Na3LiC4O8 in No. 2 by HSE06 => calculated VBM–CBM gap 4.9 eV
K2CdH4 in Pnma by r²SCAN => calculated VBM–CBM gap 4.4 eV
MoS3 in Ama2 by HSE06 => calculated VBM–CBM gap 1.4 eV
In4TiZr3Si6Te2 in No. 38 by r²SCAN => calculated VBM–CBM gap 0.0 eV
Be4As2O in No. 148 by HSE06 => calculated VBM–CBM gap 2.4 eV
Ba4LaAsS4 in I4/m by HSE06+D3 => calculated VBM–CBM gap 1.4 eV
Be4MgSe5 in No. 82 by r2SCAN+rVV10 => calculated VBM–CBM gap 3.2 eV
Sn3GaMnAg7Te4Se8 in No. 1 by HSE06 => calculated VBM–CBM gap 1.0 eV
CoFeAs in No. 189 by r²SCAN => calculated VBM–CBM gap 0.0 eV
Ca7SnGe12O32 in Cm by HSE06 => calculated VBM–CBM gap 3.6 eV
cubic perovskite MgCsCl3 by HSE06 => calculated VBM–CBM gap 5.6 eV [experiment: MgCsCl3 (P63/mmc): band gap 8.5 eV]
K5NbO5 in C2/c by HSE06 => calculated VBM–CBM gap 4.2 eV
HoOF in No. 62 by r²SCAN (remark: 4f levels left out) => calculated VBM–CBM gap 6.2 eV
Ni4VW3O16 in C2 by r²SCAN => calculated VBM–CBM gap 0.1 eV
Re3WON7H4 in No. 6 by HSE06 => calculated VBM–CBM gap 0.8 eV
P15S2 in No. 7 by HSE06 => calculated VBM–CBM gap 1.1 eV
BiY in No. 139, non-spin-polarized by r²SCAN => calculated VBM–CBM gap 0.0 eV [experiment: BiY (Fm-3m): band gap 0 eV (metallic, no gap)]
Ca2SiS4 in No. 227 by HSE06 => calculated VBM–CBM gap 1.7 eV
pyrochlore V2Lu2O7 by HSE06 => calculated VBM–CBM gap 2.1 eV
Ca4Bi2O in Pnma by r²SCAN => calculated VBM–CBM gap 1.2 eV
W2Cs3Si2N8 in No. 122 by r²SCAN => calculated VBM–CBM gap 0.0 eV
SnSc17Se18S18 in No. 1 by HSE06 => calculated VBM–CBM gap 0.8 eV
WO3 in No. 31 by HSE06 => calculated VBM–CBM gap 3.4 eV [experiment: WO3 (P21/c): band gap 2.75 eV (crystalline)]
Ba3SrHf4O12 in Im-3m by r²SCAN => calculated VBM–CBM gap 4.2 eV
H4S6As4 in No. 2 by HSE06 => calculated VBM–CBM gap 2.8 eV
TiHgO3 in No. 12 by HSEsol => calculated VBM–CBM gap 3.5 eV
MgSb2O4 in No. 135 by HSE06 => calculated VBM–CBM gap 3.4 eV
Ca2CuGa2P3 in P-6m2 by DD-r2SCANH with spin-orbit coupling => calculated VBM–CBM gap 0.8 eV
Fe9O10 in No. 2 by r2SCAN+U+rVV10 => calculated VBM–CBM gap 0.3 eV
Bi2GeTeO8 in No. 82 by HSE06 => calculated VBM–CBM gap 3.0 eV
TaSbO4 in No. 14 by HSE06 => calculated VBM–CBM gap 4.3 eV [experiment: TaSbO4 (Pna21): band gap 3.7 eV (powder, diffuse reflectance)]
SnPa2O6 in No. 2 by r²SCAN => calculated VBM–CBM gap 1.6 eV